crystal; symmetry; system; theory; result; experiment
BaC2F2O6Pb2; R-3m, rhombohedral; Cu_Pb center, 1 of 8 replaced; r²SCAN+D3(BJ); "cell parameter a 5.119 angstrom; c lattice constant 23.49 angstrom; d_avg (doped site to nearest atom) 1.985 angstrom; per-atom volume change ΔV/V_0 -0.388 %"; -
Cu3SbSe4; Pmm2, orthorhombic; -; r2SCAN meta-GGA; "cell parameter a 3.999 angstrom; length of lattice vector b 8.109 angstrom; c lattice constant 5.640 angstrom; crystal density 5.705 g/cm^3; mean NN distance 2.415 angstrom; average distance between Sb and its 4 nearest neighbours 2.698 angstrom"; Cu3SbSe4 (sphalerite): density 6 g/cm³ (experimental)
Ag2GeIn2Se6; Cc, monoclinic; vanadium at the germanium position, 1 of 4 replaced; r2SCAN meta-GGA; "cell parameter a 12.91 angstrom; length of lattice vector b 7.543 angstrom; c lattice constant 12.85 angstrom; average distance from the dopant site to its 4 nearest neighbors 2.331 angstrom; per-atom volume change ΔV/V_0 -0.334 %"; -
PdAu4Al; Amm2; -; DFT (PBEsol); "cell parameter a 4.111 angstrom; length of lattice vector b 3.886 angstrom; c lattice constant 12.11 angstrom; crystal density 15.82 g/cm^3; mean NN distance 2.749 angstrom; shortest nearest-neighbor distance 2.668 angstrom"; -
N2OZr8; C2/m, monoclinic; -; r2SCAN meta-GGA; "cell parameter a 10.29 angstrom; length of lattice vector b 7.686 angstrom; c lattice constant 4.879 angstrom; crystal density 6.658 g/cm^3; mean NN distance 2.213 angstrom; β (conventional cell) 91.24 °"; -
AgGa5In; P4/mmm, tetragonal; -; r2SCAN meta-GGA; "cell parameter a 4.076 angstrom; c lattice constant 8.284 angstrom"; -
TaWMo14; P4/mmm; Hf substituting for Mo (site 3 of 5), 1 in 28; r2SCAN meta-GGA; "cell parameter a 6.338 angstrom; c lattice constant 6.334 angstrom; average distance from the dopant site to its 8 nearest neighbors 2.789 angstrom; per-atom volume change ΔV/V_0 0.776 %"; -
tavorite-type FLiO4PV; -; Sn_P center, 1 of 4 replaced; r2SCAN meta-GGA; "cell parameter a 5.174 angstrom; length of lattice vector b 5.511 angstrom; c lattice constant 7.418 angstrom; average distance from the dopant site to its 4 nearest neighbors 1.969 angstrom; per-atom volume change ΔV/V_0 3.790 %"; -
Cu4MnTe4; I-42m, tetragonal; Re_Mn center, 1 of 4 replaced; r2SCAN meta-GGA; "cell parameter a 5.930 angstrom; c lattice constant 12.00 angstrom; average distance from the dopant site to its 10 nearest neighbors 2.785 angstrom; per-atom volume change ΔV/V_0 0.200 %"; -
orthorhombic perovskite BaHfS3; -; -; DFT (PBEsol); "cell parameter a 7.025 angstrom; length of lattice vector b 9.878 angstrom; c lattice constant 6.924 angstrom; crystal density 5.695 g/cm^3; mean NN distance 2.633 angstrom; shortest nearest-neighbor distance 2.507 angstrom"; a = 7.002, b = 9.915, c = 6.995 Å (on the paper's own axes)
BFe2; I4/mcm, tetragonal; Pd_Fe center, 1 of 16 replaced; DFT (PBEsol); "cell parameter a 5.020 angstrom; c lattice constant 4.208 angstrom; average distance from the dopant site to its 15 nearest neighbors 2.518 angstrom; per-atom volume change ΔV/V_0 2.759 %"; -
Na2AgTlF6; R3; -; HSE06 hybrid DFT; "cell parameter a 5.866 angstrom; c lattice constant 15.60 angstrom"; -